Simulation summary

According to r²SCAN+SOC, CuIrMg4 (P4/mmm, tetragonal) (remark: doubtful: it includes the strain energy of another functional's geometry) has an E_form of -0.19 eV/atom. According to r²SCAN-L, La8As5S3 (R-3m) has an E_form of -2.03 eV/atom. When Al2SiO5 (Pnma) is measured, the band gap is 9.1 eV (single crystal, XPS valence edge plus core-level electron energy loss onset). According to WC, sillimanite (Al2SiO5) has a theoretical largest energy gap near the Fermi level of 5.142 eV and a theoretical energy separation between the highest filled and lowest empty states of 5.142 eV. According to OFR2, the BiGa3(10-10) surface (P63/mmc, hexagonal) (5.7 Å thick layer) has a theoretical VBM–CBM gap of 0.00 eV. According to HSE06, Pt2Ni3Sn4 (P3m1) has a theoretical VBM–CBM gap of 0.00 eV. According to PBEsol, an Ag dopant on a Ti site in GaTi2N (P63/mmc, hexagonal) (1 out of 16) has a DOS within ~0.4 eV of E_F of 0.405 states/eV per atom. According to PBEsol, NbTi2HfN4 (Cmmm, orthorhombic) has a DOS within ~0.4 eV of E_F of 0.407 states/eV per atom. At the SevenNet-0 (machine-learned potential) level, In4Bi2SeS7 (Cm) shows a bulk modulus K of 49 GPa. According to r²SCAN, Ge3C5 (Cm, monoclinic) has a hole conductivity effective mass (directional harmonic mean) of 0.427 m_e. Measurements on NiMnY2O6 (P21/c) find an optical gap of 1.68 eV (assuming direct allowed transitions, at an unstated temperature, from a Tauc plot of absorption, on a polycrystal with some impurity phases). At the r²SCAN+rVV10 level, a neutral H interstitial in NiMnY2O6 (C2/m, monoclinic) (calculated in a cell of 40 atoms) shows a theoretical largest energy gap near the Fermi level of 1.192 eV and a theoretical energy separation between the highest filled and lowest empty states of 1.192 eV. At the PET-OMat-S (machine-learned potential) level, Zn2Mg2BaGe2 (R-3m, rhombohedral) shows a bulk modulus K of 40 GPa. At the MACE-MPA-0 (machine-learned potential) level, Sc6HfZrO12 (Pm) shows a shear sound speed (polycrystalline) of 3.795 km/s and a θ_D^el of 564.0 K. At the HSE06 level, a Sb dopant on a Zr site (6-fold site) in AlZr3C2 MAX phase (P63/mmc, hexagonal) (1 out of 18) shows a ΔE_sub of 7.44 eV. At the r²SCAN-L level, a neutral In vacancy (site 5 of 7) in In7N6As (P1) (28-atom cell) shows a DOS within ~0.4 eV of E_F of 0.259 states/eV per atom. According to PET-OMAD-S (machine-learned potential), BiIn3Ba (I4mm, tetragonal) has an E_form of -0.34 eV/atom. According to r²SCAN, Au substituting for Cu in Y5CuTe4 (I4/m) (1 in 4) has a ΔE_sub of -1.59 eV.